Calculated properties

r2SCAN+rVV10 run on Cd2InSb5 (space group C2/m) finished: volume per atom = 27.9 Å³/atom
r2SCAN+rVV10 run on Ta6Mo (space group C2/m) finished: volume per atom = 17.5 Å³/atom
r2SCAN+rVV10 run on Bi8WSb3S16Br4 (space group P-1) finished: volume per atom = 24.2 Å³/atom
r²SCAN run on LiCaSb (space group Pnma) finished: volume per atom = 24.6 Å³/atom
r²SCAN run on UFeAl (space group Amm2) finished: volume per atom = 17.4 Å³/atom
r²SCAN run on TbCuSb2 (space group P4/nmm) finished: volume per atom = 22.9 Å³/atom [lab value: volume = 22.33 Å³/atom (diffraction)]
r2SCAN+rVV10 run on ZrTaN (space group P4/nmm), spin polarisation off finished: volume per atom = 14.4 Å³/atom
r2SCAN+rVV10 run on Hg3In2Se5S (space group R3) finished: volume per atom = 28.1 Å³/atom
r2SCAN+rVV10 run on Au2Sn3 (space group Pnma) finished: volume per atom = 24.0 Å³/atom
HSEsol run on Y7Al24CrO48 (space group C2) finished: volume per atom = 10.3 Å³/atom
r²SCAN run on Bi15Mg32NbO72 (space group P3) finished: volume per atom = 11.4 Å³/atom
HSE run on GdVO4 (space group I41/amd) finished: volume per atom = 13.7 Å³/atom [lab value: volume = 13.86 Å³/atom (293 K, diffraction)]
DFT-LDA run on β-Ta3Ge finished: volume per atom = 16.6 Å³/atom
r2SCAN+rVV10 run on ScIn3S6 (space group R-3), spin polarisation off finished: volume per atom = 21.8 Å³/atom
r2SCANh run on SrPb7Zr4Ti4O24 (space group Fmm2) finished: volume per atom = 13.4 Å³/atom
r2SCAN+rVV10 run on Y2CuSb4 (space group P4/nmm) finished: volume per atom = 24.6 Å³/atom
HSE run on cubic AlP finished: volume per atom = 20.6 Å³/atom
r2SCAN+rVV10 run on La16Pd15SnSb32 (space group I-42m) finished: volume per atom = 25.7 Å³/atom
r2SCANh run on LuY17Bi6O36 (space group P1) finished: volume per atom = 15.4 Å³/atom
r²SCAN run on Hf4C2O (space group C2/m) finished: volume per atom = 13.9 Å³/atom
r2SCAN+rVV10 run on ZrIn15As16 (space group I-42m) finished: volume per atom = 28.2 Å³/atom
HSE06+D3 run on wurtzite MgS (space group P63mc), spin polarisation off finished: volume per atom = 21.8 Å³/atom [lab value: MgS (Fm-3m): volume = 17.61 Å³/atom (diffraction)]
r2SCAN+rVV10 run on Mg2Al2Se5 (space group P-3m1) finished: volume per atom = 23.1 Å³/atom
r2SCANh run on Sr16Y7Bi8NbO48 (space group P1) finished: volume per atom = 14.7 Å³/atom
r²SCAN run on Pr2PdO4 (space group Cmce) finished: volume per atom = 14.8 Å³/atom
r2SCAN+rVV10 run on Sc2RuAu (space group Fm-3m) finished: volume per atom = 17.5 Å³/atom
r²SCAN run on Ni2HTeO6 (space group P1) finished: volume per atom = 11.0 Å³/atom
r²SCAN run on LiScSe2 (space group R-3m) finished: volume per atom = 20.6 Å³/atom
optB86b-vdW run on Mn3N (space group P6322) finished: volume per atom = 9.9 Å³/atom
r2SCAN+rVV10 run on AgGe2Te3 (space group Immm) finished: volume per atom = 25.2 Å³/atom
r²SCAN run on AuGaO2 (space group P63/mmc) finished: volume per atom = 12.0 Å³/atom
r2SCAN+U run on RbK2GdV2O8 (space group P-3m1) finished: volume per atom = 16.9 Å³/atom [lab value: volume = 17.03 Å³/atom (diffraction)]